Computed values

At the Stillinger-Weber (force field) level, Cd4ZnS4Te (Imm2) shows a V/N of 25.3 Å³ per atom. Measurements on undoped BaAlBO3F2 (P-62c) find an optical gap of 7.52 eV (UV absorption edge). At the DFT-LDA level, a neutral B monovacancy in BaAlBO3F2 (P63/m) (48-atom host supercell) shows a calculated maximum bandgap in the neighbourhood of the Fermi energy of 4.962 eV and a calculated highest occupied to lowest unoccupied eigenvalue gap of 0.000 eV. At the DFT (r2SCAN) level, a neutral Mg monovacancy (site 2 of 3) in Mg5Pt3 (P-1) (32-site supercell, μ_Pt at the Pt-rich limit) (remark: doubtful: it includes the strain energy of another functional's geometry) shows a ΔEf of 0.93 eV. According to DFT (PBEsol), Au substituting for Mg (14-fold site) in Mg3Ag4Al (I4/mmm) (3.7% Au) has a D(E) averaged from about 0.4 eV below to about 0.4 eV above EF of 0.231 states/eV per atom.